First-principles data

monoclinic HgZn₃S₄ (space group Pm, #6), (010)-plane biaxial strain: +1%
functional: PBEsol
calculated minimum direct energy gap: 0.995 eV

monoclinic CoNi₂B₃ (space group C2/m, #12)
functional: PET-OMat-S (machine-learned potential)
remark: without LO-TO splitting
top zone-centre optical mode: 754 cm⁻¹

Sc2In3AlN6 (space group Cm), -1.2% biaxial strain in the (001) plane
functional: PBE
maximum first-shell bond length around scandium: 2.328 Å
out-of-plane strain normal to (001): 1.100 %

GeBiSbS4, sheet
functional: HSE06
remark: doubtful: the step to a band edge, which was taken from another method's bands, may not hold here
ionization energy: 6.31 eV

trigonal ZrSi₃O₈ (space group P3, #143), +1.6% axial strain along [0001] at fixed cross-section
functional: r2SCAN
calculated band-gap energy: 5.56 eV

tetragonal KAg₂PS₄ (space group I4̄2m, #121), (100)-plane biaxial strain: +3%
functional: PBEsol
E_strain: 4.997 meV per atom
mean biaxial stress (tension positive): 1.217 GPa

zinc-blende ZnS, (111)-plane biaxial strain: -1%
functional: PBE0@PBE
calculated band-gap energy: 4.10 eV
measured: unstrained ZnS (β, zincblende, F-43m): band gap = 3.84 eV

MgZnSe2 (space group R-3m)
functional: PBE
remark: doubtful: the cell is unstable against strain in DFT
Young's modulus (Voigt–Reuss–Hill average): 43.58 GPa
ν (Hill average): 0.390
polycrystalline longitudinal sound velocity: 4.120 km s⁻¹
polycrystalline transverse sound velocity: 1.751 km s⁻¹
θD^el: 216.7 K

Eu2YGe3Si2 (space group Fdd2)
functional: PBE+U
heat of formation: -0.50 eV per atom

Ni2Ge (space group Pnma), +6.75% shear strain between [010] and [001]
functional: LDA
remark: doubtful: the average over energy may be far from the value at the Fermi level itself, and can even change the other way
average DOS within approximately ±0.4 eV of the Fermi level: 0.480 states/eV per atom

tetragonal B₂S₂Te (space group I4₁md, #109), at 1.5 gigapascals
functional: PBE
me*: 1.04 m₀

orthorhombic Fe₃CoPdNi (space group Amm2, #38), [001] axis strained uniaxially by -0.75%
functional: EAM (force field)
E_strain: 0.079 meV per atom
axial stress under uniaxial loading (tensile positive): -0.269 GPa

molybdenum trioxide, isolated sheet, biaxially strained in plane by +1.2%
functional: SevenNet-0 (machine-learned potential)
E_strain: 2.098 meV per atom
average in-plane stress (tensile positive): 1.460 N/m

cubic zirconia (space group Fm3̄m, #225)
functional: PBE
calculated minimum direct energy gap: 3.737 eV
measured: ZrO2 (monoclinic, P21/c): smallest direct gap = 5.3 eV (electron energy loss spectroscopy)

cubic nickel oxide (space group Fm3̄m, #225)
functional: HSE06
remark: not the ground state
magnetic moment: 1.00 μB/atom

cubic Au₂Pb (space group Fd3̄m, #227)
functional: r2SCAN
remark: without LO-TO splitting
top zone-centre optical mode: 174 cm⁻¹

trigonal Zr₃CN₂ (space group P3̄m1, #164), [11̄00] axis strained uniaxially by +1.5%
functional: PBEsol
calculated band-gap energy: 0.00 eV

monoclinic Li₄Cl₃Br (space group C2/m, #12)
functional: r²SCAN+rVV10
calculated band-gap energy: 6.43 eV

TiHfCSi (space group R3m)
functional: SevenNet-l3i5 (machine-learned potential)
heat of formation: -0.83 eV per atom

rhombohedral selenium (space group R3̄, #148)
functional: rev-vdW-DF2
energy relative to the P21/c phase: -21.10 meV per atom

cubic CoAl₃ (space group Pm3̄m, #221), +2.4% axial strain along [111] at fixed cross-section
functional: EAM (force field)
lowest ω_opt(Γ) (< 0 if imaginary): -61.30 cm⁻¹

orthorhombic NaYIr₅Cu₅ (space group Cmm2, #35)
functional: PBEsol
volume: 15.5 Å³/atom

trigonal Gd₂CF₂ (space group P3̄m1, #164)
functional: WC
magnetic moment: 2.80 μB/atom

rhombohedral WHfCSi (space group R3m, #160)
functional: LDA
remark: doubtful
average DOS within approximately ±0.2 eV of the Fermi level: 0.297 states/eV per atom

Ga5AlP6 (space group Cm)
functional: r2SCAN
volume: 20.3 Å³/atom

trigonal ScGaN₂ (space group P3m1, #156)
functional: GW (G₀W₀@PBEsol)
calculated minimum direct energy gap: 3.230 eV

trigonal Zn₅HgS₆ (space group P3m1, #156), at the lattice parameters of Cd₅HgS₆
functional: GLLB-SC
me*: 0.14 m₀

tetragonal Zn₃SSe₂ (space group I4̄m2, #119)
functional: PBE0@PBE
calculated minimum direct energy gap: 3.339 eV

orthorhombic Ti₃MoSi₄ (space group Pmmm, #47)
functional: LDA+SOC
average DOS within approximately ±0.2 eV of the Fermi level: 0.638 states/eV per atom

tetragonal HZO (space group P4̄m2, #115)
functional: SevenNet-0 (machine-learned potential)
heat of formation: -3.43 eV per atom

tetragonal perovskite barium titanate, (001)-plane biaxial strain: -1%
functional: PBEsol
E_strain: 2.553 meV per atom
mean biaxial stress (tension positive): -3.078 GPa

Ta4V3C7 (space group R-3m)
functional: PET-MAD-S 1.6 (machine-learned potential)
C44: 202.2 GPa